Calculated properties

Compound, Space group, System, measured, Theory, Remark, Result
Mg4CdSe5, R3m, -, -, r²SCAN, -, hole mass (harmonic mean over directions) 0.526 m_e
RbScTeSe, P1, -, -, HSE06, doubtful: it includes the strain energy of another functional's geometry, energy of mixing from RbScTe2 and RbScSe2 in the R-3m structure 16.58 meV/atom
Ti2WIn, P4/mmm, -, -, HSE06, -, volume 17.3 Å³ per atom
CdZnO2, P-4m2, -, -, LDA, -, volume 13.5 Å³ per atom
ScTaO4, "I41/a, No. 88", -, -, r²SCAN, -, static permittivity 46.3
In2ZrF6, "P-3m1, No. 164", "under biaxial strain of -3.6% in the (0001) plane, other dimensions fixed", -, rVV10, -, lowest optical phonon at the zone centre (negative if imaginary) 46.42 cm⁻¹
CdZnSi2As4, "I-4, No. 82", (100) in-plane biaxial strain of +2%, -, PBEsol, -, theoretical band gap 0.64 eV
SnGeBi2S5, "R3m, No. 160", -, -, rVV10, "doubtful: differences from other cells or methods may come from unequal k-meshes, smearings or other settings", lowest optical phonon at the zone centre (negative if imaginary) 26.81 cm⁻¹
Na2LiO3, "Cm, No. 8", -, -, LDA, doubtful, hole mass (harmonic mean over directions) 8.126 m_e
NiAs-type PtSn, -, -, volume = 19.81 Å³/atom (diffraction), HISS, -, volume 19.9 Å³ per atom
TiGaSb, "P4/nmm, No. 129", -, -, LDA, -, volume 18.2 Å³ per atom
Sc3Al2GaN6, "P3m1, No. 156", -, -, r²SCAN, -, energy of formation -1.51 eV per atom
Al2BAs3, "I-4m2, No. 119", -, -, PBEsol, -, volume 19.6 Å³ per atom
Rh2CuIn3, "Cmmm, No. 65", -, -, PBEsol, -, energy of formation -0.26 eV per atom
CsRbLi4I6, "C2/m, No. 12", -, -, TPSS, doubtful: it includes the strain energy of another functional's geometry, energy of formation -1.43 eV per atom
TiMo2Se6, P3m1, "-1.5% biaxial strain in the (0001) plane, other dimensions held", -, r2SCAN+D3(BJ), -, "density of states within about 0.2 eV of the Fermi level 0.137 states/eV per atom; energy relative to the unstrained cell 6.477 meV/atom; mean in-plane stress, positive in tension -3.431 GPa"